Simulation summary

LiSbTe2 [P-421m], (100) surface, 11.0 Å film
functional: HSE06
remark: doubtful: the cell's symmetry or starting geometry may have kept it from a lower structure
theoretical smallest direct gap: 0.940 eV

Al1 In2 P1 Sb2 [Cm], (010) face, film 6.6 angstroms in thickness
functional: GGA-PBEsol
mean distance to the nearest neighbour: 2.529 Å
distance between the film's outermost nuclei: 5.090 Å
shortest distance between two atoms: 2.318 Å

As1 Ga2 N1 [R3m], (11-20) face, film 3.6 angstroms in thickness
functional: PET-MAD-S 1.6 (machine-learned potential)
surface energy: 0.22 J/m2

CaFCl [P63/mmc]
functional: HSE06@PBE
theoretical smallest direct gap: 7.162 eV

3R-CuRhO2, (11-20) face, film 9.2 angstroms in thickness
functional: r²SCAN
electron affinity: 4.45 eV

O5 Sn1 W1 [Pm]
functional: r²SCAN
remark: doubtful
hole mass (harmonic mean over directions): 2.534 m_e

Ge2 Hf2 Ni1 Pt1 [R3m]
functional: GGA-PBEsol
remark: without LO-TO splitting
highest zone-center phonon frequency: 246 cm-1

In5GaAs6 [Cm], (010) surface, 6.5 Å film
functional: GGA-PBE
ionization energy: 4.89 eV

Ga2 Ni1 Se4 [I-42m], (101) face, film 9.8 angstroms in thickness
functional: GGA-PBE
mean distance to the nearest neighbour: 2.374 Å
distance between the film's outermost nuclei: 9.007 Å
shortest distance between two atoms: 2.308 Å

I2 N2 Ti1 Zr1 [Pmm2], atomically thin sheet, N = 2 layers
functional: HSE06
remark: doubtful
ionization energy: 5.70 eV

Al1 In1 O3 [P63/mmc], neutral O-site vacancy (V_O) (3-fold site), 30-atom cell, μi = μi(pure element)
functional: GGA-PBEsol
formation energy: 6.29 eV

Mo1 Pt1 S3 Se1 [Pm], atomically thin sheet, N = 3 layers
functional: r²SCAN+rVV10
largest spin moment on one atom: 0.001 μB

Ba1 Cu2 S2 [I4/mmm], (100) face, film 3.9 angstroms in thickness
functional: GGA-PBE
ionization energy: 2.21 eV

rock-salt hafnium nitride [Fm-3m], (001) face, film 11.3 angstroms in thickness
functional: GGA-PBEsol
remark: doubtful: it includes the strain energy of another functional's geometry
surface energy: 1.74 J/m2

AlCl3 [C2/m]
functional: PET-MAD-S 1.6+D3(BJ) (machine-learned potential)
volume: 22.1 Å³/atom
experimental value: volume = 22.09 Å³/atom (diffraction)

YSc2N3 [I4/mmm], (110) surface, 6.9 Å film
functional: GGA-PBEsol
ionization energy: 3.21 eV

Heusler MnFe2Al [Fm-3m]
functional: GGA-PBE
lattice constant a: 5.669 Å
experimental value: a = 5.836 Å (experiment)

Al2 Ni1 Ru1 [P4/mmm]
functional: PET-OMat-S (machine-learned potential)
elastic constant C44: 104.7 GPa

Ge2 Pb1 Sn1 [Pmn21], (100) face, film 4.4 angstroms in thickness
functional: GGA-PBEsol
mean distance to the nearest neighbour: 2.656 Å
distance between the film's outermost nuclei: 2.927 Å
shortest distance between two atoms: 2.628 Å

Ag2 Al5 Ni1 [Pmm2], (110) face, film 7.0 angstroms in thickness
functional: GGA-PBEsol
surface energy: 0.77 J/m2

HfNb2VC4 [R3m], (11-20) surface, 6.3 Å film
functional: r²SCAN
remark: doubtful: it includes the strain energy of another functional's geometry
surface energy: 3.22 J/m2

Cd1 Cl2 Cs2 F2 [I4/mmm]
functional: SevenNet-l3i5 (machine-learned potential)
formation energy: -2.05 eV/atom

C1 Ge1 Si1 Sn1 [P63mc], neutral Sn-on-Si antisite (Sn_Si), supercell of 32 atoms
functional: r²SCAN
largest shift of a host atom: 0.198 Å

PdNiSi [P-62m], (10-10) surface, 21.3 Å film
functional: GGA-PBEsol
density of states within about 0.2 eV of the Fermi level: 0.286 states/eV per atom